| Compound | Space group | Case | Method | Remark | Result | observed |
|---|---|---|---|---|---|---|
| PtSe2 | P-3m1 | - | revPBE+D3 | - | volume per atom 19.1 Å³ per atom | volume 20.18 Å³/atom (diffraction) |
| double perovskite Ca2AlNbO6 | - | - | BLYP | of the electrons alone, at long wavelengths | refractive index n 2.12; refractive index anisotropy (Δn) 0.0195 | - |
| rock-salt EuSe | Fm-3m | - | BLYP | - | net magnetic moment μ 3.50 μ_B/atom | saturation moment per atom 3.35 μB (NaCl type, 0 K, ferromagnetic state in applied field) |
| KYbSiS4 | P21 | - | DFT-PBEsol | - | volume per atom 23.8 Å³ per atom | volume 24.10 Å³/atom (298 K, diffraction) |
| B1 BaO | - | r²SCAN-relaxed geometry | DD-RSH-CAM with spin-orbit coupling | - | calculated band gap 4.55 eV | band gap 3.95 eV |
| TlTaS3 | Pnma | on the r2SCAN structure | r2SCAN0 | - | calculated minimum direct band gap 1.94 eV | band gap 0.78 eV (chain structure of edge-sharing double octahedra, powder, optical measurement) |
| L21 Cu2MnAl | - | - | revTPSS | - | Mn spin moment 3.37 μ_B | ordered moment 3.7 μB (for Mn, 77 K, neutron diffraction) |
| cubic KMnF3 | - | - | r2SCAN+U | - | incompressibility 69 GPa | bulk modulus 63.22 GPa (perovskite, single crystal, 298 K, isothermal, ultrasonic pulse) |